Crystal	Symmetry	Case	Method	Result	observed
HgTi(AsO4)2	C2/m	-	DFT-r2SCAN	net magnetization 0.00 μB per atom	-
K3LiIrO4	C2/c	-	DFT-r2SCAN	net magnetization 0.00 μB per atom	-
LiBa5Nb4O15	R-3m	-	DFT-r2SCAN	largest local moment 0.21 μB; saturation magnetisation μ_0M_s 0.03 T; abs((N_↑ − N_↓)/(N_↑ + N_↓)) at EF 66 %	-
La2Mo3O12	C2/c	-	r2SCAN+U	cell volume per atom 15.2 Å³/atom	volume 15.21 Å³/atom (diffraction)
graţianite (Bi2MnS4)	-	-	DFT-HSE06	computed energy band gap 1.82 eV	-
Mn2Al	I4/mmm	-	r2SCAN, with independent particles	extinction coefficient k of the film at 248 nm 2.20; optical constant n of the film at a wavelength of 248 nm 1.73	-
CuAlSnS4	Imma	-	r2SCAN+rVV10	LTC in the direction of easiest heat flow at 300 K from the phonon Boltzmann equation at the r2SCAN level 7.58 W/mK	-
K4MgF6	R-3c	-	r2SCAN+rVV10	ΔEf -3.24 eV/atom	-
Sc2NiGaGe5	Amm2	-	DFT-r2SCAN	net magnetization 0.00 μB per atom	-
2H-CuScO2	P63/mmc	-	r2SCANh	high-frequency dielectric constant 4.99; min. optical phonon freq. (Γ point) 52 1/cm; highest Γ-point phonon frequency including LO–TO splitting 763 1/cm	-
MgTa2N3	P63/mcm	-	DFT-r2SCAN	daylight transmittance at a film thickness of 10 nm 27 %; −ε′/ε″ (633 nm) 0.00; reflectivity at 633 nm 46 %; reflectance difference between polarizations at 633 nm 5 points; average interband ε2 from 800 to 2500 nm 4.92; volume-normalized absorption cross-section of a small spherical particle in water, averaged over λ = 700–1350 nm 1.8 μm² per μm³	-
B2 DyZn	-	(1 1 1) surface plane	DFT-r2SCAN	E_vac − EF 3.24 eV	-
BaCa2MgSi2O8	P-3	-	DFT-r2SCAN	D_calc 4.08 g/cm³; energy above the convex hull of competing phases -8 meV/atom; cohesive energy per atom 6.12 eV/atom	-
Ru2FeSi	Fm-3m	-	DFT-r2SCAN	largest local moment 3.21 μB; saturation magnetisation μ_0M_s 0.94 T; abs((N_↑ − N_↓)/(N_↑ + N_↓)) at EF 80 %; energy of the lowest non-ferromagnetic order relative to the ferromagnetic state 107 meV per magnetic atom	ordered moment 3.7 μB (Heusler, L21/B2, for Fe, 4.2 K)
BaZr4S8	R-3m	-	r2SCAN, from the optical spectrum	Drude plasma frequency 2.62 eV	-
Hg3Te2Se	Imm2	-	DFT-r2SCAN	net magnetization 0.00 μB per atom	-
CNAS (Ca3Al3NbSi2O14)	-	element: Ca	r2SCAN, harmonic	softest optical mode frequency at the Γ point (r2SCAN, negative for an unstable mode) 72 1/cm; min. cell-doubling phonon freq. (r2SCAN, imaginary as negative) 63 1/cm; largest-magnitude imaginary frequency in the r2SCAN phonon spectrum (shown as negative, 0 if none) 0 1/cm; highest frequency in the r²SCAN phonon dispersion 1053 1/cm; average phonon frequency ⟨ω⟩ calculated with r2SCAN 443 1/cm; ratio of the frequencies just above and just below the lowest phonon gap in r2SCAN (1 for a gapless spectrum) 1.05	-
AgMn2(PO4)2	P-1	-	r2SCAN+U	modulus of elasticity in shear 30 GPa; Young's modulus 80 GPa	-
Cs2PbO3	Cmcm	-	DFT-r2SCAN	net magnetization 0.00 μB per atom	-
Sr3Ir(CN)3	P63/m	-	derived from AMSET without the carriers' screening of phonons (r2SCAN's bands fitted to HSE06's, with spin-orbit coupling), and from the phonons' Boltzmann equation (r2SCAN)	p-type zT_max at 600 K with κ_lat extrapolated from 300 K 0.111	-
Pr3Rh7Pd2	R-3m	(10-14) surface plane	DFT-r2SCAN	E_vac − EF 3.29 eV	-
Sr2GdMoO6	P21/c	-	r2SCAN+U	computed smallest direct gap 1.29 eV	-
Li2CuSn	F-43m	-	DFT-r2SCAN	minimum plasma energy over polarizations 6.81 eV; ωp,mid/ωp,max (principal values) 1; planar-surface αs 29 %; daylight transmittance at a film thickness of 10 nm 88 %; −ε′/ε″ (633 nm) 3.96; reflectivity at 633 nm 83 %	-
ilmenite NaBiO3	R-3	-	r2SCAN+rVV10	κph,a (300 K, r2SCAN BTE) 6.98 W/mK; κL along b at 300 K (r2SCAN, phonon BTE) 6.98 W/mK; c-axis phonon thermal conductivity κph at T = 300 K (Boltzmann transport equation, r²SCAN meta-GGA) 2.78 W/mK; phonon mean free path at 50% cumulative lattice thermal conductivity at 300 K (BTE, r2SCAN) 35.8 nm; isotopically pure average lattice thermal conductivity at 300 K (r2SCAN, BTE) 5.58 W/mK; four-phonon contribution to the total scattering rate of heat-carrying phonons at 300 K (BTE, r2SCAN) 7.4 %	-